Simulation summary

[PET-OMat-S+D3(BJ) (machine-learned potential)] wurtzite CdSe (P63mc): average volume per atom = 28.7 Å3/atom; vs experiment: volume = 28.05 Å³/atom (diffraction)
[HISS] InYScAl (F-43m): average volume per atom = 22.8 Å3/atom
[r²SCAN] PdK2C2 (P-3m1): average volume per atom = 23.9 Å3/atom
[optB88-vdW] CoAuO2 (R-3m): average volume per atom = 11.4 Å3/atom